formula	method	result	measured
CaFe2O4-type SrIn<sub>2</sub>O<sub>4</sub>	GGA-PBEsol	E<sub>form</sub> -2.05 eV atom⁻¹	-
orthorhombic YFeO<sub>3</sub>	PBE0	volume per atom 11.2 Å3/atom	volume = 11.19 Å³/atom (diffraction)